Simulation summary

Crystal & Space group & System & Theory & Remark & Result & experiment \\
\hline
FePtPdNi & R3m, No. 160 & under biaxial strain of +2% in the (10-10) plane & EAM (force field) & - & ΔE vs. the undeformed cell 7.205 meV atom⁻¹; average in-plane stress (tensile positive) 4.246 GPa & - \\
TiO2(B) & - & - & GFN1-xTB (tight binding) & doubtful & directionally averaged hole effective mass (harmonic mean) 3.046 m₀ & TiO2 (anatase, I41/amd): hole mass = 0.8 m_e \\
CaAl2HfO6 & P4/mmm, No. 123 & fixed SrAl2HfO6 cell & HSE06@PBE & - & calculated smallest valence-to-conduction band gap at the same k-point 4.710 eV & - \\
CdZn4Te5 & I-4m2 & +0.5% uniaxial strain along [001] & DFT (LDA) & - & directionally averaged hole effective mass (harmonic mean) 0.172 m₀; ΔE vs. the undeformed cell 0.078 meV atom⁻¹; σ_uniaxial (tensile > 0) 0.210 GPa & - \\
Rh4PbAs & R-3m, No. 166 & - & DFT (LDA) & - & DOS near EF (about ±0.2 eV) 0.633 states/eV per atom & - \\
Ge & - & - & PW91 & - & modulus of rigidity (Hill average) 43.57 GPa; Hill-averaged Young's modulus 105.2 GPa; C11 103.8 GPa; C12 37.99 GPa; C44 52.58 GPa; ν (Hill average) 0.207 & shear modulus = 52 GPa (300 K), Young's modulus = 136 GPa (diamond, isotropic polycrystal average), C11 = 128.4 GPa (diamond, 298 K), C12 = 48 GPa (single crystal, 300 K), C44 = 67.1 GPa (at room temperature, by ultrasonic waves, on a single crystal), Poisson's ratio = 0.27 (298 K) \\
Ta4OsFe2Ir & R-3m, No. 166 & uniaxially strained by -2.4% along [0001] & DFT-PBE & - & V/N 15.5 Å3/atom & - \\
rhombohedral LaAlO3 & - & under 9 GPa & SevenNet-l3i5 (machine-learned potential) & - & V/N 10.7 Å3/atom & LaAlO3 (R-3c) at ambient pressure: volume = 10.85 Å³/atom (diffraction) \\
Ti2VSnSe8 & P-3m1, No. 164 & - & PBE+D3(BJ) & - & magnetization M 0.09 μB per atom & - \\
bcc Na & - & - & r²SCAN+D3(BJ) & - & V/N 34.7 Å3/atom & volume = 37.98 Å³/atom (78 K, diffraction) \\
InGa2P3 & P3m1 & -1.2% biaxial strain in the (11-20) plane & PET-OMAD-S (machine-learned potential) & without LO-TO splitting & highest optical phonon frequency at Γ 371 cm⁻¹ & - \\
KLaCrO3 & C2, No. 5 & under biaxial strain of +1.6% in the (001) plane & CHGNet 0.3.0 (machine-learned potential) & - & ΔE vs. the undeformed cell 3.598 meV atom⁻¹; average in-plane stress (tensile positive) 2.265 GPa & - \\